MnZnS<sub>2</sub> [Cm], -2% (010) biaxial strain by DFT (LDA) -> magnetization M 0.0 μB per atom
zinc monosulfide [P3m1], -3.6% (0001) biaxial strain by MACE-MPA-0 (machine-learned potential) -> V/N 19 Å^3/atom [observed: unstrained ZnS (8-layer polytype, P63mc): volume 19.71 Å³/atom (diffraction)]